Formula	Symmetry	Case	Method	Remark	Result	measured
stishovite (O2Si)	-	(110) surface, 14.8 Å thick film	rVV10	-	E_vac − E_CBM 4.21 eV	O2Si (phase not stated): electron affinity = 0.9 eV
gallium aluminum nitride GaAlN2	Cm	neutral V_Ga (site 2 of 3), 24-atom host supercell, chemical potentials taken from the elemental phases	PET-OMat-S+D3(BJ) (machine-learned potential)	-	formation energy 7.64 eV	-
YSc2N3	C2/m	Cd substituting for Sc (site 1 of 3), 1 in 8	PBEsol	doubtful: it includes the strain energy of another functional's geometry	substitution energy 6.06 eV	-
barium germanide Ba2Ge	Pnma	(010) surface, 5.5 Å thick film	PBE	-	surface energy 0.28 J m-2	-
AlAsInP	Pmm2	S_As, 25% S-doped	PBE	-	lattice parameter a 4.068 Å; unit-cell parameter b 4.115 Å; cell length c 5.923 Å; average distance from the impurity site to the 4 nearest atoms 2.575 Å; volume change per atom -0.193 %	-
gallium aluminum arsenide GaAl4As5	Imm2	(100) surface, 4.0 Å thick film	PBE	doubtful: it includes the strain energy of another functional's geometry	surface energy 0.55 J m-2	-
Bi2ClO7V2	P1	two solute atoms far from each other	PBEsol	-	M_tot per cell 2 Bohr magnetons; maximum atom-resolved spin moment 0.618 Bohr magnetons; E(pair) − E(isolated defects) -0.408 eV	-
(010)-oriented GeO4Si surface	Cmmm	12.4 Å thick film	HSE06	-	theoretical VBM–CBM gap 3.77 eV	-
(11-20)-oriented AlSSeTl surface	R3m	5.5 Å thick film	PBEsol	-	ionization potential (IP) 5.45 eV	-
HfB2	Cmmm	-	PET-OMAD-S (machine-learned potential)	-	mean atomic volume 9.8 Å³ per atom	HfB2 (P6/mmm): volume = 9.90 Å³/atom (diffraction)
tetragonal BaO2	I4/mmm	-	optB86b-vdW	doubtful: it includes the strain energy of another functional's geometry	heat of formation -2.18 eV/atom	formation enthalpy = -640 kJ/mol
gallium aluminum phosphide GaAlP2	P3m1	-	LDA	-	lattice parameter a 3.817 Å; cell length c 12.57 Å; ρ 3.322 g/cm³; nearest-neighbor distance averaged over all atoms 2.341 Å; min. internuclear distance 2.339 Å	-
MoS2Se2W	P-6m2	-	LDA	doubtful: it includes the strain energy of another functional's geometry	heat of formation -0.84 eV/atom	-
magnesium zinc oxide MgZn2O3	Imm2	(010) surface, 19.4 Å thick film	revPBE	-	E_vac − E_CBM 4.35 eV	-
rhenium technetium oxide ReTcO6	P4/mmm	neutral V_O (next to 2 Re), 32-site supercell	PBE	-	density of states within about 0.4 eV of the Fermi energy 0.322 states/eV per atom	-
iron nickel oxide Fe2NiO3	I4/mmm	(001) surface, 6.5 Å thick film	PBE	-	surface energy 0.34 J m-2	-
hafnium tantalum telluride HfTaTe4	P-3m1	Bi_Hf, site fraction 1/4	PBE+D3(BJ)	-	substitution energy 3.27 eV	-
orthorhombic PtSi	Pnma	(010) surface, 3.6 Å film	PBE	-	density of states within about 0.2 eV of the Fermi energy 0.611 states/eV per atom	-
(110)-oriented zinc-blende AlP surface	-	3.9 Å thick film	revPBE+D3(BJ)	-	E_vac − E_CBM 3.80 eV	-
(10-10)-oriented intermetallic Ni2In3 surface	P-3m1	7.5 Å thick film	r²SCAN	doubtful: it includes the strain energy of another functional's geometry	surface energy 1.35 J m-2	-
monoclinic AsGe	-	2D slab, thickness of 2 layers	rev-vdW-DF2	-	theoretical minimum direct energy gap 0.886 eV	bulk AsGe (monoclinic layered, C2/m): band gap = 0.8 eV (single crystal, 77 K, scanning tunnelling spectroscopy)
Si5GeC4	Cm	-	PET-OMAD-S (machine-learned potential)	-	shear modulus (VRH average) 68.39 GPa; Hill-averaged Young's modulus 175.3 GPa; largest normal-mode wavenumber at the simulation cell's Brillouin-zone center 934.0 cm⁻¹	-
tantalum niobium phosphide TaNbP2	Imm2	-2% (001) epitaxial strain, {001} in tetragonal indexing	MS2	-	theoretical HOMO-LUMO gap 0.038 eV	-
chalcopyrite As2BeSn	I-42d	Si_Sn, site fraction 1/8	revPBE	-	substitution energy 0.12 eV	-
TaW2Si6	Fmmm	(001) surface, 6.9 Å film	LDA	doubtful: it includes the strain energy of another functional's geometry	surface energy 2.62 J m-2	-
hafnium titanium oxide HfTiO4	P21	-	PBEsol	-	heat of formation -3.39 eV/atom	HfTiO4 (orthorhombic alpha-PbO2 type, disordered, Pbcn): formation enthalpy = -2034 kJ/mol (powder, 298 K, oxide-melt solution calorimetry with tabulated oxide enthalpies)
indium aluminum phosphide In3AlP4	Amm2	-	PBE0@PBE	-	theoretical VBM–CBM gap 2.55 eV	In3AlP4 (alloy, P63mc): band gap = 2.05 eV (nanostructure, 300 K, cathodoluminescence)
α-GeS	-	2D slab, thickness of 2 layers	rSCAN	-	theoretical VBM–CBM gap 1.68 eV	GeS (Pnma): band gap = 1.6 eV (nanostructure, 60 layers, absorption edge)
Al3AsGa2P4	Cm	-	WC	-	theoretical max. energy gap near E_F 1.415 eV; theoretical HOMO-LUMO gap 1.415 eV	-
3R-NbSe2	R3m	2D slab, thickness of 2 layers	LDA	-	vacuum work function 5.81 eV	NbSe2 (P63/mmc): work function = 5.9 eV
tungsten nitride WN	P63mc	(11-20) surface, 8.7 Å thick film	PBEsol	-	surface energy 1.70 J m-2	-
CGe3Si4	R3m	Al_Si (site 1 of 4), 6.25% Al-doped	r²SCAN	-	density of states within about 0.4 eV of the Fermi energy 0.111 states/eV per atom	-